First-principles data

compound; symmetry; system; theory; cell volume per atom [Å3/atom]; measured
CdHgSn2Se2; Pccm; 1 + 1 superlattice; PBEsol; 25; -
Hf2Ge; No. 140; -; r2SCAN; 19; -
BaHOBr; No. 186; -; HSE06; 24; -
TaS2; No. 166; -; LDA; 19; TaS2 (Fmm2): volume 35.06 Å³/atom (diffraction)